First-principles data

We ran r2SCAN meta-GGA on the (112) surface of indium(III) arsenate (Cmcm) and found that its IP is 8.01 eV.
When the (11-20) surface of rubidium magnesium fluoride Rb4MgF6 (R-3c) is calculated with r2SCAN+rVV10, the IP is 6.17 eV.
When the (01-12) surface of CdSiF6 (R-3) is calculated with r2SCAN meta-GGA, the IP is 9.89 eV.
We ran r2SCAN meta-GGA on the (20-1) surface of potassium yttrium copper selenide K2Y4Cu4Se9 (C2/m) and found that its IP is 3.14 eV.
We ran r2SCAN+rVV10 on the (110) surface of cadmium thiogallate (CdGa2S4) and found that its IP is 6.41 eV.
When the (0001) surface of cuprous phosphate (P-3m1) is calculated with r2SCAN meta-GGA, the IP is 4.93 eV.
When the (102) surface of magnesium mercury cadmium telluride MgHgCd2Te4 (I-42m) is calculated with r2SCAN+rVV10, the IP is 5.55 eV.
When the (001) surface of LiH5C3O4 (P21/c) is calculated with r2SCAN+rVV10, the IP is 6.06 eV.
We ran r2SCAN+rVV10 on the (010) surface of Mg2HgTe3 (Cc) and found that its IP is 5.86 eV.
When the (100) surface of La1 Rb1 S4 Si1 (Pnma) is calculated with r2SCAN meta-GGA, the IP is 4.28 eV.
When the (110) surface of Sm3Au3Sb4 (I-43d) is calculated with r2SCAN meta-GGA (remark: 4f levels left out), the IP is 4.65 eV.
When the (100) surface of magnesium scandium chromium oxide Mg7Sc16CrO32 (P-43m) is calculated with r2SCAN meta-GGA, the IP is 3.15 eV.
When the (110) surface of lead tin telluride PbSn4Te5 (I4/mmm) is calculated with r2SCAN+rVV10, the IP is 4.39 eV.
When the (10-2) surface of barium tungsten nitride BaWN3 (P21/c) is calculated with r2SCAN meta-GGA, the IP is 3.32 eV.
When the (011) surface of chromous phosphate (P21/c) is calculated with r2SCAN+U, the IP is 4.61 eV.
We ran r2SCAN meta-GGA on the (100) surface of TlPaO3 (Pm-3m) and found that its IP is 5.52 eV.
When the (110) surface of copper niobium oxide CuNbO3 (C2/m) is calculated with r2SCAN meta-GGA, the IP is 6.37 eV.
We ran r2SCAN+rVV10 on the (10-11) surface of calcium zinc phosphide CaZn2P2 (P-3m1) and found that its IP is 4.03 eV. As measured, CaZn2P2 (P-3m1) has an ionisation energy of 5 eV (powder, photoelectron yield spectroscopy).
When the (100) surface of C6 N4 O1 (P21/c) is calculated with r2SCAN+rVV10, the IP is 9.09 eV.
When the (001) surface of Ag2 K1 S4 Sb1 (I-42m) is calculated with r2SCAN meta-GGA, the IP is 5.48 eV.
We ran r2SCAN meta-GGA on the (100) surface of magnesium tin sulfide Mg2SnS4 (Pnma) and found that its IP is 6.86 eV.
When the (010) surface of Be1 N4 Si2 Zn1 (Pc) is calculated with r2SCAN meta-GGA, the IP is 5.81 eV.
When the (001) surface of Ba2 Cu1 I1 O2 (P21/m) is calculated with r2SCAN+rVV10, the IP is 3.98 eV.
We ran r2SCAN meta-GGA on the (110) surface of Ge1 O6 Si2 (Ibam) and found that its IP is 8.59 eV.